Calculated properties

We ran r²SCAN on Fe3Pd in P4/nmm (remark: the magnetic order is undecided) and found that its largest atomic moment is 3.15 μB, its magnetisation is 0.00 T, its size of the spin polarisation at Fermi level is 0.00 % and its lead of parallel spins over the best other order is -4 meV per magnetic atom.
When Li3Al2SbTe2Br2 in I-4m2 is calculated with DD-RSH-CAM with spin-orbit coupling, the computed band gap is 2.6 eV.
When Ga₃Ni₄Ge₄ in R3m, No. 160 is calculated with LDA, the bulk modulus is 138 GPa.
When the (201) AlAg₂Zr₂ surface in P4/mbm, No. 127 is calculated with r²SCAN, the surface energy is 1.4 J/m2.
We ran the study of adsorption in HSE06 (starting from r2SCAN's structures) on the (110) surface of AgCuZnSiS4 in I-4 (slab: large) and found that its adsorption energy of CO by HSE06 is -0.37 eV.
When TlZr₅BaN in Pmmn, No. 59 is calculated with PBEsol, the formation energy is -0.6 eV/atom.
We ran r2SCAN+rVV10 on the (211) surface of La3BiO in Pm-3m and found that its work function is 3.0 eV.
When zinc-blende cadmium(II) selenide is calculated with r²SCAN, the formation energy is -0.8 eV/atom. When CdSe (α, P63mc) is measured, the formation enthalpy is -142.3 kJ/mol (298.15 K, third law evaluation, transpiration vapour pressure).
We ran r²SCAN on the (221) surface of L12 ScAl3 in Pm-3m and found that its work function is 4.0 eV.
We ran an estimate of Ce³⁺'s light (PBEsol ΔSCF and a learned potential's force constants) on RbLuO2 in R-3m and found that its estimated Stokes shift of Ce³⁺ is 0.26 eV and its estimated width of each of Ce³⁺'s two emission bands at 300 K is 221 meV.
We ran r²SCAN on Ca₁₀As₆O₂₆ in P-3, No. 147 and found that its hole self-trapping energy is 1.62 eV, its depth of the self-trapped hole's level is 3.18 eV and its depth of the level of a hole self-trapped on O is 3.18 eV.
When Sn₇Zn₁₆TeO₃₂ in C2/m, No. 12 is calculated with r2SCANh, the net magnetic moment is 0.0 μB/atom.
When Al₇Th₆CsGe₂Si₉ in Amm2, No. 38 is calculated with r²SCAN, the surface energy of the lowest termination of the easiest face is 0.75 J/m² and the work function of the lowest termination of the easiest face is 2.68 eV.
We ran HSE06 on AlScSe₃ in C2/m, No. 12 and found that its computed band gap is 1.9 eV.
We ran r2SCAN+rVV10 on TiBiNaO₄ in P2/c, No. 13 and found that its holes' least distance to the next band, among the states near their edge is 0.06 eV, its hole mass in the lightest direction is 0.78 mₑ, its distance from the holes' edge to the other spin's is 0.00 eV and its holes' distance to the next band at their edge is 0.37 eV.
We ran HSE06 on VSc₂O₅ in Cmcm, No. 63 and found that its formation energy is -3.3 eV/atom.
When WSi₂N₄ in P6₃/mmc, No. 194 is calculated with the study of doping limits (r2SCAN+rVV10, against HSE06's band edges), the p-type doping limit above the valence-band top is -1.33 eV and the n-type doping limit below the conduction-band bottom is 0.27 eV.
When CuBO₂ in Fddd, No. 70 is calculated with r²SCAN, the formation energy is -1.5 eV/atom.
When SrLaAl2O5F in Cmcm is calculated with r²SCAN, the bulk modulus is 178 GPa.
When the (201) Ga₄Ba₁₀O surface in I222, No. 23 is calculated with r2SCAN+rVV10, the work function is 2.4 eV.
We ran r²SCAN on MoNb₃N₅ in Cm, No. 8 and found that its formation energy is -1.0 eV/atom.
When Th₂CsAs₃ in P-3m1, No. 164 is calculated with r2SCAN+rVV10, the density is 6.97 g/cm³, the energy above competing phases is 4 meV/atom and the cohesive energy is 5.09 eV/atom.
We ran HSE06 on ZnLi₂GeS₄ in Pmn2₁, No. 31 and found that its computed least direct gap is 3.42 eV. As measured, ZnLi2GeS4 (β, monoclinic, Pc) has a band gap of 3.49 eV.
We ran HSE06 on InAsS₃ in Cmc2₁, No. 36 and found that its computed band gap is 1.5 eV.